Computed values

| Compound | Symmetry | Case | Functional | Cell volume per atom [A^3/atom] | observed |
|---|---|---|---|---|---|
| triclinic ordered Hf0.5Zr0.5Cl4 | P-1 | - | PBE+D3(BJ) | 27.4 | - |
| tetragonal magnesium chromite | I41/amd | +3% biaxial strain in the (001) plane | DFT-PBEsol | 10.2 | unstrained MgCr2O4 (I41/amd): volume 10.31 Å³/atom (diffraction) |
| Ti2AuCuSi4 | P-4m2 | at 5 GPa | MACE-MPA-0 (machine-learned potential) | 14.1 | - |
| hexagonal GST225 | - | - | DFT (LDA) | 28.1 | - |
| trigonal ordered PtS1.4Se0.6 | P3m1 | -0.8% uniaxial strain along [1-100] | rev-vdW-DF2 | 19.0 | - |
| orthorhombic AgAuSn8 | C222 | - | DFT-PBEsol | 24.9 | - |
| cubic MgTi2O4 | Fd-3m | -1.6% biaxial strain in the (001) plane | GFN1-xTB (tight binding) | 9.2 | - |
| tetragonal Fe3Co3Ni4 | P4mm | - | DFT-PBE | 11.1 | - |
| tetragonal ScPb2SbO6 | P4/mmm | +2.4% biaxial strain in the (100) plane | MACE-MPA-0 (machine-learned potential) | 14.3 | - |
| Fe2Co2Ni | R3m | -1.5% uniaxial strain along [11-20] | SevenNet-l3i5 (machine-learned potential) | 11.1 | - |
| α-cristobalite silicon(IV) oxide | - | - | DFT-PBE | 14.2 | volume 14.11 Å³/atom (10 K, diffraction) |
| orthorhombic Ba2ScTaO6 | Pmm2 | - | MACE-MPA-0 (machine-learned potential) | 14.5 | - |
| monoclinic ordered LiTa0.5Nb0.5O3 | C2 | -2.25% biaxial strain in the (001) plane | DFT (LDA) | 10.9 | - |
| trigonal PtCu2 | P-3m1 | +0.5% biaxial strain in the (0001) plane | PET-MAD-S 1.6 (machine-learned potential) | 13.1 | - |
| trigonal Cu2AuIn2 | P3m1 | +1% biaxial strain in the (10-10) plane | PET-OMAD-S (machine-learned potential) | 17.7 | - |
| rock salt lithium fluoride | - | -0.5% uniaxial strain along [001] | DFT-PBE | 8.3 | unstrained LiF (Fm-3m): volume 8.17 Å³/atom (diffraction) |